Calculated properties

## Lu (space group P63/mmc), -1.5% uniaxial strain along [11-20]
WC results
theoretical band gap: 0.00 eV
experiment: unstrained Lu (P63/mmc): band gap = 0 eV (a metal, no gap)

## FePt₃ (space group Cmcm, #63)
PBEsol results
remark: not the ground state
net moment: 0.00 μB/atom
experiment: Fe0.25Pt0.75 (alloy, Fm-3m): saturation moment per atom = 0.94 μB (4.2 K, magnetization)

## C₂CuRb (space group P4₂/mmc, #131)
PBEsol results
shear modulus (Hill average): 14.14 GPa
Young's modulus (Hill average): 36.78 GPa
elastic constant C11: 176.1 GPa
elastic constant C12: 3.88 GPa
elastic constant C13: 7.61 GPa

## ordered Ta₀.₅Nb₀.₅Pd₃ (space group P-6m2, #187), (11-20)-plane biaxial strain: +2%
PBEsol results
volume: 15.4 Å³/atom

## Cu₄SSb₄Se₃Te₄ (space group Pm, #6), ε_biax = -3% in the (001) plane, all other strains zero
r2SCAN+D3(BJ) results
hole mass (harmonic mean over directions): 0.439 m_e
energy relative to the unstrained cell: 19.49 meV/atom
mean in-plane stress, positive in tension: -4.313 GPa

## NW₃ (space group P6₃22, #182), external pressure of 12 GPa
r2SCAN results
density of states within about 0.2 eV of the Fermi level: 0.472 states/eV per atom

## C₂H₉N₄O₄P (space group Cc, #9)
MACE-MPA-0+D3(BJ) (machine-learned potential) results
volume: 9.5 Å³/atom
experiment: volume = 9.31 Å³/atom (293 K, diffraction)

## CS₂ (space group Cmce, #64)
r2SCAN+D3(BJ) results
volume: 25.5 Å³/atom

## Mn₂Ni₃Pt₃ (space group Cm, #8)
HSE06 results
remark: not the ground state
theoretical band gap: 0.00 eV

## CaNb₂O₈Zr (space group I-4m2, #119), shear strain of +3% between the [110] and [001] directions
PBEsol results
median energy of the optical transitions: 7.430 eV
energy relative to the unstrained cell: 0.961 meV/atom
shear stress: 0.756 GPa

## Ba₂HfO₆Ta (space group P4/mmm, #123), (110)-plane biaxial strain: -2%
r2SCAN results
theoretical band gap: 0.00 eV

## AgAl₄Au₃O₈ (space group R-3m, #166)
AM05 results
theoretical band gap: 0.88 eV

## S₈Sn₃Ti (space group R-3m, #166), (11-20)-plane biaxial strain: -1%
MACE-MPA-0 (machine-learned potential) results
volume: 22.6 Å³/atom

## S₃Sc₅SeSi (space group Cm, #8), (010)-plane biaxial strain: -3.6%
LDA results
theoretical band gap: 0.00 eV

## Hf₃Pt₄ (space group I4/mmm, #139)
PET-OMAD-S (machine-learned potential) results
energy of formation: -0.95 eV/atom

## CdFe₄Ta (space group F-43m, #216)
PBEsol results
remark: without LO-TO splitting
top optical phonon: 366 cm-1

## ScGe2SbTe5 (space group P3m1)
rev-vdW-DF2 results
theoretical band gap: 0.39 eV

## AuNbPd₂ (space group R-3m, #166)
PBEsol results
energy of formation: -0.20 eV/atom

## AlNi₄ZnZr₂ (space group P-3m1, #164)
SevenNet-0 (machine-learned potential) results
elastic constant C44: 34.31 GPa
Poisson's ratio (Hill average): 0.391
longitudinal speed of sound in a polycrystal: 5.290 km/s
transverse speed of sound in a polycrystal: 2.242 km/s
elastic Debye temperature: 307.5 K

## Ba₂BiO₂Te₃Y (space group Cm, #8), using the Ba₂ScBiO₂Te₃ cell parameters
HSE06 results
theoretical smallest direct gap: 2.708 eV

## CCrFe₂Sn (space group P4/mmm, #123), (001)-plane biaxial strain: +1%
PBEsol results
volume: 11.6 Å³/atom

## GeSi₅W₃ (space group I4mm, #107)
SevenNet-l3i5 (machine-learned potential) results
energy of formation: -0.28 eV/atom

## GaNiPdTi (space group F-43m, #216)
r2SCAN results
elastic constant C44: 68.92 GPa
Poisson's ratio (Hill average): 0.416

## Ta3Pt5 (space group Cmmm)
v2-sregTM results
theoretical band gap: 0.00 eV